First-principles data

Crystal & Symmetry & Method & Volume [Å³ per atom] & experimental value \\
\hline
Na2CdGe2Se6 & Cc & r2SCAN+rVV10 & 27 & volume 27.11 Å³/atom (296 K, diffraction) \\
Cu1 In1 Rh2 & Fm$\bar{3}$m & r²SCAN & 15 & - \\
LaRhIn4 & Pmma & r²SCAN & 23 & - \\
Pt1 Sb4 U2 & P$\bar{4}$m2 & r2SCAN+rVV10 & 26 & - \\